Formula  Symmetry  Case  Method  Remark  Result  observed
InTe  Fm-3m  -  SCAN  -  volume per atom 30 Å³/atom  volume = 29.22 Å³/atom (diffraction)
Pt2CuIn  Fm-3m  -  LDA  -  DOS within ~0.2 eV of EF 0.438 states/eV per atom; Fermi-surface average of vF 7.330 10⁵ m/s  -
IrNiCu  P3m1  -  HSE  -  volume per atom 13 Å³/atom  -
In2SnF4  I4/mmm  -  r²SCAN+rVV10  -  volume per atom 18 Å³/atom  -
SnS2 (stannic sulfide)  P2_1  -  r²SCAN  -  computed Eg 1.9 eV  SnS2 (berndtite, P-3m1): band gap = 2.1 eV
Sc2H2IBr3  P3m1  -  rVV10  without LO-TO splitting  highest optical phonon frequency at Γ 949 cm⁻¹  -
Li3Sc3Ag3AlGa2  Imm2  -  MACE-MPA-0 (machine-learned potential)  -  transverse elastic wave velocity in the polycrystal 2.418 km/s; Debye temperature ΘD from the average sound velocity 313.5 K  -
Zr2VFe3  R-3m  at 4 GPa  PBEsol+DMFT  -  computed Eg 0.0 eV  -
Be2Hg2STe3  Pmm2  (001) in-plane biaxial strain of -3%  r²SCAN  -  strain energy per atom 11.03 meV/atom; average in-plane normal stress (+ tensile, − compressive) -2.332 GPa  -
ZnN6  C2  (001) in-plane biaxial strain of -0.8%  r²SCAN+D3(BJ)-ATM  -  computed smallest direct gap 3.930 eV  -
HfTiFe10  C2/m  -  GGA-PBEsol  doubtful: it relaxed to a cell whose proportions differ from the given one's by over 8%  total magnetic moment per atom 1.6 μB/atom  -
Sn4Se3Te  R-3m  -  r²SCAN  without LO-TO splitting  highest optical phonon frequency at Γ 155 cm⁻¹  -
Ag3TaSe2Te2  Cmm2  -  r²SCANh  -  computed smallest direct gap 2.521 eV  -
Ga2SiGeTe2  Cm  -  vdW-DF  -  mixing energy relative to GaGeTe and GaSiTe in the R-3m structure 7.268 meV/atom  -
Cd2ZnSeTe2  C222  -  LAK  doubtful: it includes the strain energy of another functional's geometry  ΔEf -0.5 eV atom⁻¹  -
Pt3SiGe  Cmcm  -  LAK  -  DOS within ~0.4 eV of EF 0.345 states/eV per atom  -